Computed values

compound & symmetry & system & method & result & measured \\
\hline
cubic iridium germanide (IrGe) & P2_13, no. 198 & - & HSE06 & Poisson's ratio from the Hill-averaged bulk and shear moduli 0.377; speed of sound (longitudinal, polycrystalline) 4.595 km s⁻¹; shear sound speed (polycrystalline) 2.039 km s⁻¹; ΘD (elastic) 282.0 K & IrGe (Pnma): Debye temperature = 160 K (polycrystal, calorimetric, T^3 term of normal-state low-temperature heat capacity) \\
InGaAlAs3 & P3m1 & -1.5% uniaxial strain along [0001] & PBEsol & mean atomic volume 24.3 Å³/atom & - \\
orthorhombic sulfuryl dichloride & Fdd2, no. 43 & pressure: 2 GPa & vdW-DF-cx & mean atomic volume 18.4 Å³/atom & - \\
monoclinic Ba4SeS5 & Cm, no. 8 & - & r2SCAN+D3(BJ)-ATM & mean atomic volume 29.7 Å³/atom & - \\